Sn$_3$Ge$_8$Pb [P3m1]; r2SCAN (remark: without LO-TO splitting); highest zone-center phonon: 262 cm-1
KIrTe2 [P-3m1]; r2SCAN (remark: doubtful: two programs disagree under PBEsol); hole mass (harmonic mean over directions): 1.466 m_e
3R-ScCuO$_2$, -0.8% uniaxial strain along [1-100]; r²SCAN+D3(BJ)-ATM; static dielectric constant: 12
PbSi$_2$Ge$_3$ [Imm2]; PET-OMAD-S (machine-learned potential); lowest optical phonon at the zone centre (negative if imaginary): 47.93 cm⁻¹; mean lattice thermal conductivity at 300 K: 11.95 W/(m K); mean lattice thermal conductivity at 300 K with a single isotope of each element: 12.44 W/(m K)
manganese cobalt germanide (Mn$_3$Co$_4$Ge) [I4/mmm], +0.8% biaxial strain in the (100) plane; HSE06 (remark: doubtful); energy relative to the unstrained cell: 1.094 meV/atom; mean in-plane stress, positive in tension: 1.501 GPa
iron cobalt boride (Fe$_3$CoB$_2$) [Fmm2]; HSEsol; magnetic moment: 1.6 μB/atom
Hf-Zr-Pt compound HfZr$_3$Pt$_8$ [Immm]; HSE06; volume: 17 Å³/atom
Ba2CaSeO6 [Fm-3m]; PBEsol; bulk modulus: 123 GPa
L10 VIr [P4/mmm], +0.5% biaxial strain in the (100) plane; MACE-MPA-0 (machine-learned potential); lowest optical phonon at the zone centre (negative if imaginary): 97.33 cm⁻¹
Ba$_2$Y$_2$AgAuSe$_2$Te$_4$ [Amm2]; optB88-vdW; calculated smallest direct gap: 1.037 eV
Al2In3P4Sb [R3m]; SCAN+rVV10; volume: 25 Å³/atom
Na3O4F [I4/mmm]; r2SCAN; formation energy: -1.2 eV/atom
rubidium indium selenide (RbInSe) [Cmcm]; MACE-MPA-0 (machine-learned potential); lowest optical phonon at the zone centre (negative if imaginary): 35.34 cm⁻¹
Ag2ZnSiS4 [Pc], +1.5% biaxial strain in the (010) plane; r2SCAN; lattice constant a: 6.523 Å; lattice constant b: 6.440 Å; lattice constant c: 10.31 Å; density: 4.302 g/cm³; mean distance to the nearest neighbour: 2.263 Å; shortest distance from Ag to its first shell of neighbours: 2.521 Å [experiment: unstrained Ag2ZnSiS4 (monoclinic, Pc): density 4.366 g/cm³ (calculated from X-ray cell)]
Co2N [Pnnm]; r2SCAN; density of states within about 0.2 eV of the Fermi level: 0.792 states/eV per atom
Si$_3$C [P3m1], at 9 GPa; WC; calculated band gap: 0.0 eV
hafnium tin sulfide (HfSnS$_4$) [C2/c]; SOGGA; hole mass (harmonic mean over directions): 0.839 m_e
Pd-Hf-Sn compound Pd$_6$HfSn [Fm$\bar{3}$m]; HSE06; density of states within about 0.4 eV of the Fermi level: 0.146 states/eV per atom
rock-salt lead selenide [Fm$\bar{3}$m], +0.5% biaxial strain in the (110) plane; r²SCAN+rVV10; volume: 29 Å³/atom [experiment: unstrained PbSe (Fm-3m): volume 28.71 Å³/atom (diffraction)]
InBSb$_2$ [P$\bar{4}$m2], -2% uniaxial strain along [100]; TM; density of states within about 0.2 eV of the Fermi level: 0.152 states/eV per atom; energy relative to the unstrained cell: 1.531 meV/atom; uniaxial stress, positive in tension: -0.964 GPa
Mg-Zn-Al compound Mg$_6$ZnAl [Pm$\bar{3}$]; PBEsol; lowest optical phonon at the zone centre (negative if imaginary): 77.85 cm⁻¹; electron-phonon coupling constant λ: 0.366; electrons' mean free path at 300 K: 11.90 nm
Ga$_5$NP$_4$ [R3m]; HSE06; electron effective mass: 0.11 m_e
magnesium zinc oxide (Mg$_2$ZnO$_3$) [Cmc2$_1$]; r²SCAN+D4 (remark: doubtful: it includes the strain energy of another functional's geometry); formation energy: -2.5 eV/atom
Sc-Nb-Mn compound ScNb$_2$Mn$_3$ [P4/mmm]; r2SCAN; density of states within about 0.2 eV of the Fermi level: 0.815 states/eV per atom; spin polarisation near the Fermi level: -26.03 %; largest spin moment on one atom: 3.372 μB
Mn2Ge [P63/mmc], +1% biaxial strain in the (0001) plane; PBEsol+DMFT; largest lasting moment of a d shell in the paramagnet: 3.308 μB; largest instantaneous moment of a d shell: 3.515 μB
Sn$_3$Pb$_3$S$_2$Se$_4$ [C2], -1% biaxial strain in the (010) plane; TPSSh (remark: doubtful: the run may have ended in a false, metastable or unconverged electronic or spin state); calculated band gap: 0.2 eV
strontium magnesium oxide (Sr$_5$MgO$_6$) [C2/m]; r2SCAN (remark: doubtful); electron effective mass: 0.55 m_e
monoclinic silver carbonate, +0.75% shear strain between [001] and [010]; r2SCAN (remark: without LO-TO splitting); highest zone-center phonon: 1515 cm-1
tau-manganese aluminum [P4/mmm], -2.4% biaxial strain in the (110) plane; HSE03 (remark: doubtful); energy relative to the unstrained cell: 11.23 meV/atom; mean in-plane stress, positive in tension: -4.919 GPa
Ba$_3$BrCl$_5$ [Amm2]; r²SCAN+D3(BJ)-ATM (remark: doubtful); hole mass (harmonic mean over directions): 2.592 m_e
Cu-In-Sn compound CuInSn [P4$_2$/mmc], on the lattice of AuInSn; r2SCAN; calculated band gap: 0.0 eV
InGa3SbAs3 [Amm2], at 1 GPa; r2SCAN; lattice constant a: 4.141 Å; lattice constant b: 8.300 Å; lattice constant c: 11.75 Å; density: 5.516 g/cm³; mean distance to the nearest neighbour: 2.483 Å; shortest distance from Ga to its first shell of neighbours: 2.438 Å